DFT-HSE06 run on NiCu2Zn [Fm-3m] finished: atomic volume = 12 Å³/atom [experiment: NiCu2Zn (P4/mmm): volume 12.01 Å³/atom (diffraction)]
DFT-HSE06 run on wurtzite-derived Mg₂PN₃, (100) in-plane biaxial strain of +2% finished: computed band-gap energy = 4.8 eV [experiment: unstrained Mg2PN3 (Cmc21): band gap 5.0 eV (powder, diffuse reflectance)]
HSE06+BSE run on KTaO3 [Cmmm] finished: refractive index at 589 nm including excitonic effects = 2.233 [experiment: KTaO3 (Pm-3m): refractive index 2.2256 (single crystal, at 633 nm, refractive index at 1539 nm)]
optB88-vdW run on PtTe₅ [#65], at 4.5 gigapascals finished: DOS within ~0.2 eV of EF = 0.376 states/eV per atom
DFT (LDA) run on IrAl [Pm] finished: atomic volume = 14 Å³/atom
DFT (LDA) run on Sc₂Au₂CdCu [#139] (remark: doubtful: it includes the strain energy of another functional's geometry) finished: formation energy from the elements = -0.6 eV/atom
HSE06+D3(BJ) run on HfCl₃Br [#31] finished: atomic volume = 32 Å³/atom
DFT-PBEsol run on LaTiPt₂Zn [#119] (remark: without LO-TO splitting) finished: highest-frequency Γ mode without LO–TO splitting = 228 cm^-1
TPSSh run on ordered Mg₀.₅Zn₀.₂₅Cd₀.₂₅O [#82] finished: mixing energy relative to MgCdO₂ and MgZnO₂ in the I4̄2d structure = 11.05 meV/atom
rVV10 run on Na₂PtI₆ [#148], -3% uniaxial deformation along [112̄0] finished: ΔE vs. the undeformed cell = 1.925 meV/atom, axial stress under uniaxial loading (tensile positive) = -0.587 GPa
SCAN+rVV10 run on PF₃ (phosphorus trifluoride) [#40] finished: computed Eg^dir = 6.240 eV
r²SCAN-L run on Al4SnSiTe2 [I-4] (remark: doubtful) finished: me* = 0.30 m₀
PBEsol+DMFT run on Hf2Ru [P-3m1] finished: largest long-lived d-shell local moment in the paramagnetic state = 0.054 Bohr magnetons, instantaneous d-shell moment (maximum over sites) = 1.494 Bohr magnetons, quasiparticle mass renormalisation = 1.020
optB86b-vdW run on CaAgSi3 [I4mm] finished: DOS within ~0.2 eV of EF = 0.222 states/eV per atom
MACE-MPA-0+D3(BJ) (machine-learned potential) run on MgSiPAs [Cc] finished: atomic volume = 22 Å³/atom
DFT (LDA) run on LiCu6Ge [P-6m2] finished: formation energy from the elements = 0.0 eV/atom